DFT results

1. As1 C1 Mo3 (Cmcm): PBEsol cell volume per atom 13.4 Å³ per atom
2. Ba2ZnB2O6 (R-3m): MACE-MPA-0+D3(BJ) (machine-learned potential) cell volume per atom 12.9 Å³ per atom [experiment: Ba2ZnB2O6 (Pca21): volume 15.12 Å³/atom (diffraction)]
3. Ge1 O4 Sc2 (R$\bar{3}$m), 6 GPa: r2SCAN cell volume per atom 12.1 Å³ per atom
4. Br3 Cl1 Cu1 Ga1 (P1): PBEsol cell volume per atom 28.0 Å³ per atom
5. C$_{22}$H$_{14}$ (P$\bar{1}$), 2 GPa: SevenNet-0+D3(BJ) (machine-learned potential) cell volume per atom 8.1 Å³ per atom [experiment: C22H14 (P-1) at ambient pressure: volume 9.68 Å³/atom (293 K, diffraction)]
6. Mo1 Nb3 Ru2 (P4/mmm): MACE-MPA-0 (machine-learned potential) cell volume per atom 16.4 Å³ per atom
7. Cr1 N2 Ti1 W2 (P4mm): r2SCAN cell volume per atom 11.1 Å³ per atom
8. Fe3 Pb4 (C2/m): r2SCAN cell volume per atom 21.7 Å³ per atom
9. As4 O7 S1 (P$\bar{1}$), 6 GPa: SevenNet-0+D3(BJ) (machine-learned potential) cell volume per atom 12.8 Å³ per atom
10. In1 Ni1 Pd3 Sb1 (P3m1): PBEsol cell volume per atom 15.9 Å³ per atom
11. ordered FeTe$_{0.5}$Se$_{0.5}$S (Pm), +1% (100) biaxial strain: r2SCAN cell volume per atom 16.6 Å³ per atom
12. SiGe4C3 (I-42m), +1.5% biaxial strain in the (100) plane: PBEsol cell volume per atom 14.2 Å³ per atom